{"formula": "monoclinic MoRuPt4Si6", "sg": "Pm", "case": "shear strain of +3.38% between the [010] and [001] directions", "xc": "GGA-PBE", "theoretical band gap [eV]": 0.0}
{"formula": "monoclinic NiAl7", "sg": "C2/m", "case": "under biaxial strain of -2.25% in the (001) plane", "xc": "BLYP", "remark": "doubtful: the k-mesh, or the interpolation on it, may be too coarse", "density of states within about 0.2 eV of the Fermi energy [states/eV per atom]": 0.387}
{"formula": "tetragonal PbZnH4", "sg": "P4/mmm", "xc": "MACE-MPA-0 (machine-learned potential)", "remark": "doubtful: it relaxed to a cell whose proportions differ from the given one's by over 8%", "V/N [Å^3/atom]": 11}
{"formula": "orthorhombic TiSiO4", "sg": "Cmmm", "xc": "B3LYP", "theoretical band gap [eV]": 3.0}
{"formula": "Ga2SeS", "case": "2D sheet, under an in-plane biaxial strain of +4%", "xc": "CHGNet 0.3.0 (machine-learned potential)", "E_strain [meV per atom]": 14.35, "average in-plane stress σ_2D (+ tensile, − compressive) [N/m]": 1.804}
{"formula": "corundum-type Ga2O3", "case": "uniaxial [1-100] strain of -0.75%", "xc": "GGA-PBEsol", "lattice parameter a [Å]": 4.982, "lattice parameter c [Å]": 13.48, "volumetric mass density [g/cm^3]": 6.412, "mean nearest-neighbor separation [Å]": 1.927, "distance from oxygen to the closest atom in its first coordination shell [Å]": 1.926, "longest O bond length in the first coordination shell [Å]": 2.086, "measured": "unstrained Ga2O3 (α (corundum), R-3c): a = 4.982, c = 13.433 Å; unstrained Ga2O3 (α, R-3c): density 6.44 g/cm³ (X-ray density)"}
{"formula": "rhombohedral Be2Ir4GaAl", "sg": "R-3m", "case": "under biaxial strain of +0.8% in the (0001) plane", "xc": "LAK", "density of states within about 0.2 eV of the Fermi energy [states/eV per atom]": 0.221}
{"formula": "orthorhombic TiMo", "sg": "Cmmm", "case": "shear strain of +2.4% between the [100] and [010] directions", "xc": "rSCAN", "theoretical band gap [eV]": 0.0}
{"formula": "hexagonal MoWSe4", "sg": "P-6m2", "xc": "rev-vdW-DF2", "V/N [Å^3/atom]": 21}
{"formula": "MoSeTe", "sg": "R3m", "case": "+2.4% biaxial strain in the (0001) plane", "xc": "optB86b-vdW", "V/N [Å^3/atom]": 23}
{"formula": "γ-Si3N4", "sg": "Fd-3m", "case": "at a pressure of 8 GPa", "xc": "PBE+D4", "V/N [Å^3/atom]": 8, "measured": "Si3N4 (P63/m) at ambient pressure: volume 10.42 Å³/atom (diffraction)"}
{"formula": "W4MoCAs4", "sg": "P3m1", "case": "-1.5% biaxial strain in the (11-20) plane", "xc": "GGA-PBEsol", "density of states within about 0.2 eV of the Fermi energy [states/eV per atom]": 0.440, "E_strain [meV per atom]": 9.682, "mean in-plane stress (negative in compression) [GPa]": -7.080}
{"formula": "Ti2Se3S", "case": "2D sheet, under an in-plane biaxial strain of +4.5%", "xc": "HSE06", "theoretical band gap [eV]": 1.5}
{"formula": "tetragonal Ba2TiSnO6", "sg": "P4/mmm", "xc": "GGA-PBEsol", "remark": "doubtful", "hole conductivity effective mass (directional harmonic mean) [mₑ]": 1.103}
{"formula": "orthorhombic NaYIr5Cu5", "sg": "Cmm2", "xc": "PET-MAD-S 1.6 (machine-learned potential)", "formation enthalpy [eV atom⁻¹]": -0.1}
{"formula": "orthorhombic MnCoPtNi", "sg": "Pmmm", "xc": "MS2", "magnetization M [μ_B/atom]": 1.6}